GeO$_4$Ti in P$\bar{4}$2$_1$m | rigid-ion Morse (force field) | average volume per atom 9.9 Å³ per atom
AlGa$_3$NPSb$_2$ in Pm | BEEF-vdW | average volume per atom 21.8 Å³ per atom
silver plumbite in C2/c, +2.4% isotropic strain within the (010) plane | DFT (PBEsol) | average volume per atom 17.2 Å³ per atom [experiment: unstrained Ag2PbO2 (C2/c): volume = 17.30 Å³/atom (diffraction)]
CrGaMn$_2$ in Fm$\bar{3}$m, -1.2% isotropic strain within the (001) plane | DFT (PBEsol) (remark: doubtful) | average volume per atom 11.2 Å³ per atom
ScSbSe in P4/nmm | MACE-MPA-0 (machine-learned potential) | average volume per atom 24.2 Å³ per atom
Ca2TeH2 in I4/mmm | r2SCAN-L | average volume per atom 18.7 Å³ per atom
germanium dioxide in P1 | HSE06 hybrid DFT | average volume per atom 19.8 Å³ per atom [experiment: GeO2 (P42/mnm): volume = 9.26 Å³/atom (diffraction)]
CsSe$_2$Y in R3m | PET-OMat-S (machine-learned potential) | average volume per atom 33.1 Å³ per atom
ordered Cd$_{0.75}$Zn$_{0.25}$S$_{0.5}$Se$_{0.5}$ in R3m | r2SCAN meta-GGA | average volume per atom 25.5 Å³ per atom
C$_4$CrNb$_3$ in Pm$\bar{3}$m, -2% isotropic strain within the (001) plane | r2SCAN meta-GGA | average volume per atom 10.5 Å³ per atom
Mg$_5$O$_6$Zn in P$\bar{6}$m2, pressure: 4 GPa | PET-OMat-S (machine-learned potential) | average volume per atom 11.1 Å³ per atom
FeGaSn in F$\bar{4}$3m | HSE06 hybrid DFT (remark: not the ground state; doubtful) | average volume per atom 17.1 Å³ per atom